Formula, Space group, System, Functional, Volume [Å³ per atom], expt.
BaNb5O8, "P4/m, #83", -, DFT-HSE06, 12.7, -
YNiCu, "Pmma, #51", +1% equibiaxial strain in (100), DFT (LDA), 16.7, -
PtSbSe, "P213, #198", -, PET-OMAD-S (machine-learned potential), 21.2, -
TlSe-type InGaSe2, -, input structure in space group P4/ncc, DFT-r2SCAN, 25.8, -
Fe3Co2Ni5, "P3m1, #156", -, MACE-MPA-0 (machine-learned potential), 11.3, -
TiAu4, Pnma, -, DFT-r2SCAN, 17.0, -
BiGaTe3, R3m, -, DFT-PBEsol, 28.7, -
SrCaNI, "R-3m, #166", -, r²SCAN+D3(BJ), 24.5, -
BeMg3S4, "I-42m, #121", -, DFT-r2SCAN, 20.3, -
InGaN2, "Pmc21, #26", -, TPSS, 13.7, -
Pb4SSe2Te, F222, -1.5% biaxial strain in the (110) plane, DFT-HSE06, 29.5, -
BaMoSe3, "P63/mmc, #194", -, DFT-PBEsol, 24.7, -
Mg10SeSTe8, "C222, #21", -, DFT-PBEsol, 31.3, -
Cu2HfTe3, "C2/m, #12", "ε_[100] = -3.6%, uniaxial", DFT-r2SCAN, 24.5, unstrained Cu2HfTe3 (C2/m): volume = 24.42 Å³/atom (diffraction)
ZnSiN2, R-3m, -, DFT-r2SCAN, 12.7, -
β-PbO, Pbcm, at 1 GPa, HSE06+D3, 19.1, PbO (Pbcm) at ambient pressure: volume = 19.08 Å³/atom (diffraction)
Cu6Ge, "R-3m, #166", P = 2 GPa, GFN1-xTB (tight binding), 14.1, -
Fe5Si, "P-3m1, #164", +0.5% equibiaxial strain in (0001), WC, 10.8, -
UReB3, "P63/mmc, #194", "ε_[11-20] = +0.8%, uniaxial", r²SCAN+SOC, 11.4, unstrained UReB3 (P63/mmc): volume = 11.40 Å³/atom (diffraction)
NaRhS2, "R3m, #160", -, HSEsol+SOC, 17.5, -
Ni3GeS4, "Pc, #7", -, DFT-PBEsol, 15.9, -
Ge2MnTe4, "R-3m, #166", -, r²SCAN+rVV10, 27.2, -
trigonal barium silicide, "P-3m1, #164", -1.5% equibiaxial strain in (11-20), DFT-PBEsol, 23.9, unstrained BaSi2 (P-3m1): volume = 25.20 Å³/atom (diffraction)
V5W2Cr, "I4/mmm, #139", P = 3 GPa, DFT-PBEsol, 13.2, -